Computed values

- Ga$_{4}$AlPAs$_{4}$ [I$\bar{4}$m2]: MACE-MPA-0 (machine-learned potential) atomic volume 23.0 Å^3/atom
- K$_{3}$NaSe$_{2}$O$_{6}$ [P$\bar{3}$]: GGA-PBEsol atomic volume 17.1 Å^3/atom
- beta-silicon nitride [P6$_{3}$/m]: non-SCC DFTB (tight binding) atomic volume 10.5 Å^3/atom [measured: volume = 10.40 Å³/atom (295 K, diffraction)]
- NiFe [P-6m2]: GGA-PBE atomic volume 11.3 Å^3/atom [measured: NiFe (P4/mmm): volume = 11.49 Å³/atom (diffraction)]
- Ga2SeS [P3m1]: PBE+D3(BJ) atomic volume 22.9 Å^3/atom
- Al$_{6}$SbPAs$_{4}$ [Cm]: GFN1-xTB (tight binding) atomic volume 22.1 Å^3/atom
- Ti$_{3}$Ni$_{3}$GeSi$_{2}$ [P$\bar{6}$]: GGA-PBEsol atomic volume 13.0 Å^3/atom
- WFeGa$_{2}$Ge$_{2}$ [P$\bar{4}$m2]: LDA atomic volume 15.3 Å^3/atom
- Re3MoO12 [P4/mmm]: GGA-PBEsol atomic volume 13.2 Å^3/atom
- Li$_{2}$CrF$_{6}$ [P4$_{2}$/mnm]: PET-OMat-S (machine-learned potential) atomic volume 10.8 Å^3/atom [measured: Li2CrF6 (P21/c): volume = 10.38 Å³/atom (diffraction)]
- Cu$_{3}$Al [Pmmn]: PET-OMat-S (machine-learned potential) atomic volume 12.4 Å^3/atom
- sodium niobium oxide (NaNbO$_{3}$) [R3c]: GGA-PBE atomic volume 12.4 Å^3/atom [measured: volume = 11.93 Å³/atom (84 K, diffraction)]
- ilmenite-type calcium tin oxide: r²SCAN atomic volume 13.5 Å^3/atom [measured: volume = 13.29 Å³/atom (diffraction)]
- α-PbO2-type titania: SevenNet-0 (machine-learned potential) atomic volume 10.5 Å^3/atom [measured: TiO2 (P42/mnm): volume = 10.38 Å³/atom (diffraction)]
- MgAl2H8 [P-3m1]: SevenNet-0+D3(BJ) (machine-learned potential) atomic volume 11.6 Å^3/atom
- ZrSnTe$_{4}$ [P2/m]: PBE+D3(BJ) atomic volume 30.5 Å^3/atom